First-principles data

In the lab, KAs4O6I (P6/mmm) shows a volume of 18.45 Å³/atom (diffraction). KAs4O6I in P6/mmm was studied in PBEsol, where its atomic volume equals 19 Å³/atom.